Calculated properties

Within DFT-r2SCAN, LiAl7O2N6 (space group Pbam, orthorhombic) is found to have a net magnetization of 0.00 Bohr magnetons per atom.
Ca2PbHfSi2O10 (space group P-1) was studied in DFT-r2SCAN, where its net magnetization equals 0.00 Bohr magnetons per atom.
Within DFT-r2SCAN, the Ca-Tc-Ir compound Ca12TcIr11 (space group P-31m, trigonal) (remark: the magnetic order is undecided) is found to have a net magnetization of 0.00 Bohr magnetons per atom.
tantalum gallium selenide (Ta32GaSe7) (space group P4mm, tetragonal) was studied in r2SCAN+rVV10, where its net magnetization equals 0.00 Bohr magnetons per atom.
Within r2SCAN+rVV10, ScGeSe3 (space group P-31m, trigonal) is found to have a net magnetization of 0.00 Bohr magnetons per atom.
Within DFT-r2SCAN, lead titanium oxide (Pb2Ti3O8) (space group C2/m, monoclinic) is found to have a net magnetization of 0.00 Bohr magnetons per atom.
Within DFT-HSE06, ordered PtBr0.5Cl1.5 (space group Cmc21, orthorhombic) is found to have a net magnetization of 0.00 Bohr magnetons per atom.
magnesium manganese oxide (Mg13Mn17O48) (space group P-1, triclinic) was studied in r2SCAN+U, where its net magnetization equals 0.63 Bohr magnetons per atom.
Within DFT-HSE06, ilmenite NiTiO3 (space group R-3, rhombohedral) is found to have a net magnetization of 0.00 Bohr magnetons per atom. Experiment gives it a saturation moment per atom of 0.446 μB (in a saturating field, 1.5 K, pulsed-field magnetisation).
Within DFT-r2SCAN, Si8BC6N (space group Pmn21, orthorhombic) is found to have a net magnetization of 0.00 Bohr magnetons per atom.
Within DFT-r2SCAN, Zr4Pb3C3 (space group R-3m) is found to have a net magnetization of 0.00 Bohr magnetons per atom.
Ag15GaAl16Te8S24 (space group P1, triclinic) was studied in r2SCANh, where its net magnetization equals 0.00 Bohr magnetons per atom.
K2TeO3 (space group P-3, trigonal) was studied in r2SCAN+rVV10, where its net magnetization equals 0.00 Bohr magnetons per atom.
Sr8O7(O2) (space group Immm, orthorhombic) was studied in DFT-r2SCAN, where its net magnetization equals 0.00 Bohr magnetons per atom.
Y3CTe (space group Pm-3m) was studied in r2SCAN+rVV10, where its net magnetization equals 0.00 Bohr magnetons per atom.
Within DFT-r2SCAN, Zr3NbMoMnGe3 (space group Immm, orthorhombic) is found to have a net magnetization of 0.00 Bohr magnetons per atom.